DFT results

r2SCAN predicts that γ′-TaCo3 has a largest atomic moment of 0.84 μB, a magnetisation of 0.45 T, a size of the spin polarisation at Fermi level of 92 % and a lead of parallel spins over the best other order of 25 meV per magnetic atom. r2SCAN gives In3CrO6 (No. 148) (remark: the magnetic order is undecided) a largest atomic moment of 2.45 μB, a magnetisation of 0.00 T and a lead of parallel spins over the best other order of -2 meV per magnetic atom. HSE06+D3 predicts that CaCo4(TeO3)4Cl2 (No. 15) (remark: the magnetic order is undecided) has a largest atomic moment of 2.60 μB, a magnetisation of 0.00 T and a lead of parallel spins over the best other order of -3 meV per magnetic atom. r2SCAN+U predicts that CuNi3O4 (No. 65) (remark: the magnetic order is undecided) has a largest atomic moment of 1.66 μB and a magnetisation of 0.00 T. r2SCAN predicts that ordered Ba0.5Sr0.5CuO2 (No. 123) has a largest atomic moment of 0.45 μB, a magnetisation of 0.00 T and a lead of parallel spins over the best other order of -22 meV per magnetic atom. r2SCAN predicts that FePd4 (No. 87) has a largest atomic moment of 3.56 μB, a magnetisation of 0.74 T, a size of the spin polarisation at Fermi level of 75 % and a lead of parallel spins over the best other order of 14.9 meV per magnetic atom. r2SCAN+U predicts that CoNb2(P2O7)3 (No. 14) (remark: the magnetic order is undecided) has a largest atomic moment of 2.65 μB, a magnetisation of 0.09 T and a lead of parallel spins over the best other order of 0.0 meV per magnetic atom. r2SCAN gives V2Mn3CoGa2 (No. 160) a largest atomic moment of 3.44 μB, a magnetisation of 0.84 T and a size of the spin polarisation at Fermi level of 12 %. r2SCAN predicts that Ti3V2Ge3 (No. 193) has a largest atomic moment of 1.10 μB, a magnetisation of 0.00 T, a size of the spin polarisation at Fermi level of 0.00 % and a lead of parallel spins over the best other order of -52 meV per magnetic atom. r2SCAN predicts that Ca2AlCrO5 (Ima2) has a largest atomic moment of 2.31 μB, a magnetisation of 0.00 T and a lead of parallel spins over the best other order of -103 meV per magnetic atom. r2SCAN+U predicts that tusionite (MnSn(BO3)2) has a largest atomic moment of 4.33 μB, a magnetisation of 0.00 T and a lead of parallel spins over the best other order of -1 meV per magnetic atom. As measured, it has a saturation moment per atom of 0.502 μB (powder, in a saturating field, 1.8 K, saturation magnetization in fields up to 14 T). r2SCAN gives Gd3SbO7 (No. 63) (remark: the magnetic order is undecided) a largest atomic moment of 6.88 μB, a magnetisation of 0.00 T and a lead of parallel spins over the best other order of -3 meV per magnetic atom. r2SCAN+U gives MnFe3O5 (No. 63) (remark: the magnetic order is undecided) a largest atomic moment of 4.15 μB, a magnetisation of 0.00 T and a lead of parallel spins over the best other order of -111 meV per magnetic atom. r2SCAN predicts that Ti10FeSb5 (No. 97) has a largest atomic moment of 2.51 μB, a magnetisation of 0.00 T, a size of the spin polarisation at Fermi level of 0.00 % and a lead of parallel spins over the best other order of -7 meV per magnetic atom. r2SCAN gives ScFeGe (No. 189) a largest atomic moment of 2.79 μB, a magnetisation of 0.00 T, a size of the spin polarisation at Fermi level of 0.00 % and a lead of parallel spins over the best other order of -9 meV per magnetic atom. Experiment gives it an ordered moment of 0.53 μB (hexagonal Fe2P-type, single crystal, for Fe, 4 K, single-crystal neutron diffraction). r2SCAN predicts that Co3GaGe2 (No. 191) has a largest atomic moment of 0.92 μB, a magnetisation of 0.00 T, a size of the spin polarisation at Fermi level of 0.00 % and a lead of parallel spins over the best other order of -18 meV per magnetic atom. r2SCAN gives low-temperature Mn4Al11 a largest atomic moment of 2.62 μB, a magnetisation of 0.12 T and a size of the spin polarisation at Fermi level of 10 %. r2SCAN predicts that Fe6Ge5 (No. 12) has a largest atomic moment of 2.51 μB, a magnetisation of 1.02 T, a size of the spin polarisation at Fermi level of 28 % and a lead of parallel spins over the best other order of 21 meV per magnetic atom. r2SCAN gives iron monogermanide (No. 123) a largest atomic moment of 1.90 μB, a magnetisation of 0.00 T, a size of the spin polarisation at Fermi level of 0.00 % and a lead of parallel spins over the best other order of -180 meV per magnetic atom. Experiment gives FeGe (B20, P213) a saturation moment per atom of 0.5 μB (bulk, field-saturated helimagnet). Experiment gives FeGe (P6/mmm) an ordered moment of 1.6 μB (single crystal, for Fe, 4.2 K, single-crystal neutron diffraction). r2SCAN+U+rVV10 predicts that Fe7Sb10O18Br8 (P-1) (remark: the magnetic order is undecided) has a largest atomic moment of 3.43 μB, a magnetisation of 0.17 T and a lead of parallel spins over the best other order of -3 meV per magnetic atom. r2SCAN predicts that Mn2Fe3Al4 (I4/mmm) has a largest atomic moment of 2.93 μB, a magnetisation of 0.00 T, a size of the spin polarisation at Fermi level of 0.00 % and a lead of parallel spins over the best other order of -93 meV per magnetic atom. r2SCAN+U predicts that Cu2NiSiO5 (No. 12) has a largest atomic moment of 1.71 μB, a magnetisation of 0.00 T and a lead of parallel spins over the best other order of -9 meV per magnetic atom. r2SCAN+U predicts that Pr2NiRhO6 (No. 14) (remark: 4f moments left out) has a largest atomic moment of 1.65 μB, a magnetisation of 0.00 T and a lead of parallel spins over the best other order of -6 meV per magnetic atom. r2SCAN gives NiAs-type chromium monoantimonide a largest atomic moment of 3.24 μB, a magnetisation of 0.00 T, a size of the spin polarisation at Fermi level of 0.00 % and a lead of parallel spins over the best other order of -80 meV per magnetic atom. When CrSb (P63/mmc) is measured, the ordered moment is 2.7 μB (hexagonal, for Cr, neutron diffraction). r2SCAN predicts that Gd4CoCd (No. 216) has a largest atomic moment of 7.51 μB, a magnetisation of 0.00 T and a size of the spin polarisation at Fermi level of 0.00 %. r2SCAN gives Fe11Co5 (No. 123) a largest atomic moment of 2.92 μB, a magnetisation of 2.47 T and a size of the spin polarisation at Fermi level of 33 %. r2SCAN predicts that Co3RuGa4 (No. 47) has a largest atomic moment of 0.90 μB, a magnetisation of 0.00 T and a size of the spin polarisation at Fermi level of 0.00 %. r2SCAN gives Mn6Ni16P7 (No. 225) a largest atomic moment of 3.81 μB, a magnetisation of 0.00 T, a size of the spin polarisation at Fermi level of 0.00 % and a lead of parallel spins over the best other order of -9 meV per magnetic atom. r2SCAN gives Ba2RhO4 (No. 139) (remark: the magnetic order is undecided) a largest atomic moment of 0.59 μB, a magnetisation of 0.12 T, a size of the spin polarisation at Fermi level of 85 % and a lead of parallel spins over the best other order of 0.0 meV per magnetic atom. r2SCAN gives ReNi (P4/mmm) (remark: the magnetic order is undecided) a largest atomic moment of 0.21 μB, a magnetisation of 0.13 T, a size of the spin polarisation at Fermi level of 26 % and a lead of parallel spins over the best other order of 1 meV per magnetic atom. r2SCAN+U+rVV10 predicts that MgMn2I6 (No. 162) has a largest atomic moment of 4.62 μB, a magnetisation of 0.00 T and a lead of parallel spins over the best other order of -1 meV per magnetic atom. r2SCAN+rVV10 gives LiNiSbO4 (No. 74) a largest atomic moment of 1.64 μB, a magnetisation of 0.00 T and a lead of parallel spins over the best other order of -5 meV per magnetic atom.